First-principles data

Compound, Symmetry, experiment, Theory, Atomic volume [Å3/atom]
HgS, No. 136, HgS (F-43m): volume 25.05 Å³/atom (diffraction), DFT (PBEsol), 26.7
SrPtGa, P-6m2, -, PET-OMAD-S (machine-learned potential), 23.6